Computed values

Compound & Space group & System & Functional & Mean atomic volume [Å3/atom] & experiment \\
\hline
PdCu4Al4Sn & #8 & ε_biax = +1% in the (001) plane & PBEsol & 15 & - \\
Cr2PtSe2Te4 & #156 & - & rev-vdW-DF2 & 24 & - \\
CuCo2O4 & Fd-3m & +1.6% biaxial strain in the (001) plane & PBE & 10 & - \\
LaYTaNbO8 & #3 & - & CHGNet 0.3.0+D3(BJ) (machine-learned potential) & 13 & - \\
ordered GdSe0.5S0.5 & #166 & - & PBEsol & 22 & - \\
Mg2Pb & #225 & - & PW91 & 27 & volume = 26.62 Å³/atom (diffraction) \\
MgAgSb & F-43m & - & r2SCAN & 23 & MgAgSb (I-4c2): volume = 22.27 Å³/atom (diffraction) \\
TiAgPt2 & P4/mmm & - & EAM (force field) & 16 & - \\
KBiHf2O6 & Pmm2 & -3% uniaxial strain along [010] & SevenNet-0 (machine-learned potential) & 14 & - \\
MgSnSe2 & #123 & - & MACE-MPA-0 (machine-learned potential) & 25 & - \\
CuSn5O6 & #8 & under an applied pressure of 10 GPa & PBE+D3(BJ) & 14 & - \\
BAs & Fm-3m & - & GFN1-xTB (tight binding) & 11 & BAs (F-43m): volume = 13.63 Å³/atom (diffraction) \\
Cs2CdPbBr6 & #225 & - & PBEsol & 36 & - \\
ordered Si3.5Ge0.5C3 & #44 & under uniaxial strain of -0.8% in the [001] direction & PET-OMat-S (machine-learned potential) & 12 & - \\
PbHfO2S & #25 & - & PBE & 18 & - \\
ordered Ta0.5Nb1.5CN & #8 & under uniaxial strain of -1% in the [010] direction & LDA & 12 & - \\